First-principles data

We ran r²SCAN+D3(BJ) on SnV$_2$S$_5$Te in P3m1 (+1.5% biaxial strain parallel to (0001), zero out-of-plane strain) and found that its density of states within about 0.2 eV of the Fermi energy is 0.168 states/eV per atom, its spin polarization around the Fermi energy is 80.31 %, its maximum site-projected spin moment is 1.310 μB, its elastic strain energy is 5.550 meV/atom and its mean in-plane stress σ$_∥$ (positive = tensile) is 2.866 GPa.
When ordered PbSi$_{0.25}$Ge$_{0.75}$ in R3m is calculated with MS1, the density of states within about 0.2 eV of the Fermi energy is 0.399 states/eV per atom.
When ScMnPt$_2$ in P4/mmm (-1.2% equibiaxial strain in (001)) is calculated with TM, the density of states within about 0.2 eV of the Fermi energy is 0.352 states/eV per atom, the average Fermi velocity is 4.729 10⁵ m/s, the spin polarization around the Fermi energy is -82.40 % and the maximum site-projected spin moment is 3.604 μB.
We ran revTPSS on CoNiSi in P6$_3$/mmc (cell parameters taken from CoPdSi) and found that its density of states within about 0.2 eV of the Fermi energy is 0.847 states/eV per atom and its maximum site-projected spin moment is 0.001 μB.
When Co7Ge in Fm-3m is calculated with hybrid DFT (HSE06), the density of states within about 0.2 eV of the Fermi energy is 0.282 states/eV per atom, the spin polarization around the Fermi energy is 1.05 % and the maximum site-projected spin moment is 1.785 μB.
When CaCoNiGe$_2$ in I-4m2 (-3% equibiaxial strain in (001)) is calculated with hybrid DFT (HSE06), the density of states within about 0.2 eV of the Fermi energy is 0.367 states/eV per atom, the spin polarization around the Fermi energy is 12.48 % and the maximum site-projected spin moment is 1.538 μB.
We ran DFT (PBEsol) on beta-Sn in I41/amd (+2.4% uniaxial strain along [001], other dimensions held) and found that its density of states within about 0.2 eV of the Fermi energy is 0.480 states/eV per atom, its average Fermi velocity is 12.41 10⁵ m/s and its uniaxial tensile stress (negative in compression) is 1.969 GPa.
When AgZnTe$_2$ in I-42d (+3% [110] uniaxial strain, lateral dimensions fixed) is calculated with hybrid DFT (HSE06), the density of states within about 0.2 eV of the Fermi energy is 0.591 states/eV per atom.
When AuCu$_5$P in P4/mmm is calculated with revTPSS, the density of states within about 0.2 eV of the Fermi energy is 0.371 states/eV per atom.
As measured, Fe3Ga (Fm-3m) has an ordered moment of 2.5 μB (for Fe). We ran hybrid DFT (HSE06) on L12 Fe$_3$Ga and found that its density of states within about 0.2 eV of the Fermi energy is 0.404 states/eV per atom, its spin polarization around the Fermi energy is -39.29 % and its maximum site-projected spin moment is 2.865 μB.
We ran HSE12s on CaYLi$_2$Sn$_2$ in P-3m1 and found that its density of states within about 0.2 eV of the Fermi energy is 0.382 states/eV per atom.
When Zr$_3$S$_2$SeTe$_3$ in R3 is calculated with rev-vdW-DF2, the density of states within about 0.2 eV of the Fermi energy is 0.259 states/eV per atom.
We ran mBEEF on MoAlO$_2$ in R-3m (pressure: 4 GPa) and found that its density of states within about 0.2 eV of the Fermi energy is 0.248 states/eV per atom and its average Fermi velocity is 6.823 10⁵ m/s.
We ran DFT (r2SCAN) on TiMoCo3Pt3 in P-4m2 and found that its density of states within about 0.2 eV of the Fermi energy is 0.685 states/eV per atom, its spin polarization around the Fermi energy is -26.01 % and its maximum site-projected spin moment is 1.837 μB.
When La$_2$W in I4/mmm is calculated with DFT (LDA), the density of states within about 0.2 eV of the Fermi energy is 1.284 states/eV per atom and the average Fermi velocity is 3.304 10⁵ m/s.
We ran HISS on Ta5Hf4Ni in P4/mmm and found that its density of states within about 0.2 eV of the Fermi energy is 0.794 states/eV per atom.